We ran MACE-MPA-0 (machine-learned potential) on TiNbCo4 (space group F-43m) ((111) plane strained biaxially by +2.4%) and found that its cell volume per atom is 13.0 Å³ per atom.
Measurements on InTe (Fm-3m) find a volume of 29.22 Å³/atom (diffraction). We ran PBE+D3 on InTe-II and found that its cell volume per atom is 30.1 Å³ per atom.
We ran MACE-MPA-0 (machine-learned potential) on VMo3N4 (space group P-3m1) and found that its cell volume per atom is 9.7 Å³ per atom.
We ran GFN1-xTB (tight binding) on HfTi3N4 (space group Cmmm) ((001) plane strained biaxially by +2%) and found that its strain energy E_s is 9.842 meV per atom and its half-trace of the in-plane stress tensor (compression negative) is 7.592 GPa.